Compound	Space group	System	Functional	Remark	Result	measured
rock-salt LaSb	Fm-3m	+1% biaxial strain in the (001) plane	DFT (PBEsol)	-	V/N 35 Å^3/atom	unstrained LaSb (Fm-3m): volume = 34.35 Å³/atom (diffraction)
cubic NiCu2Al	F-43m	-	SevenNet-0 (machine-learned potential)	-	C11 144.2 GPa; C12 151.9 GPa; C44 69.38 GPa	-
rhombohedral Bi2FeAlO6	R3	-	vdW-DF-cx	not the ground state	net spin moment 0.5 Bohr magnetons per atom	-
orthorhombic Mn2In3Pb2	Pnma	-	DFT (PBE)	-	net spin moment 0.0 Bohr magnetons per atom	-
monoclinic SnSi6C	Cm	-	PET-OMat-S (machine-learned potential)	-	V/N 19 Å^3/atom	-
rhombohedral PbSiF6	R-3	-0.5% biaxial strain in the (10-10) plane	DFT-LDA	-	energy relative to the unstrained structure 0.137 meV atom⁻¹; mean in-plane normal stress in the tension-positive convention -0.221 GPa	-
cubic GaP	-	-	HSE06 hybrid DFT	-	calculated E_g 2.3 eV	band gap = 2.26 eV (300 K)
monoclinic ScInGaN3	Cm	-	DFT (PBEsol)	-	formation energy per atom -0.8 eV/atom	-
rhombohedral Sb	R-3m	at 1.5 GPa	DFT (PBEsol)	-	melting temperature T_m 745.2 K	Sb (grey, R-3m) at ambient pressure: melting point = 630.7 °C, or 903.9 K
hexagonal Fe6GaSb	P-6m2	spins alternating (0001) planes	r2SCAN meta-GGA	-	net spin moment 0.1 Bohr magnetons per atom	-
antiperovskite Ca3PbO	-	+2% uniaxial strain along [110], other dimensions held	DFT (PBEsol)	without LO-TO splitting	highest Γ-point phonon frequency 284 1/cm	-
cubic TiS2	-	at 2 GPa	DFT (PBE)	without LO-TO splitting	highest Γ-point phonon frequency 379 1/cm	-
rhombohedral MgSnN2	R3m	on the lattice of MgGeN2	DFT (PBEsol)	doubtful: the gap is so narrow that the bands may be crossed or inverted	calculated E_g 0.1 eV	unstrained MgSnN2 (alloy, Fm-3m): band gap = 2.3 eV
trigonal ZrSSe	P3m1	+1.2% uniaxial strain along [11-20]	PBE+D3(BJ)	-	energy relative to the unstrained structure 1.134 meV atom⁻¹; uniaxial tensile stress (negative in compression) 1.345 GPa	-
trigonal Sn5Ge2Si5	P3m1	-	PET-OMat-S (machine-learned potential)	-	V/N 27 Å^3/atom	-
body-centered cubic Nb	-	-	DFT-LDA	-	density of electronic states g(E) within roughly 0.2 eV on either side of the Fermi level 1.534 states/eV per atom; mean carrier speed at the Fermi energy 5.536 10⁵ m/s	-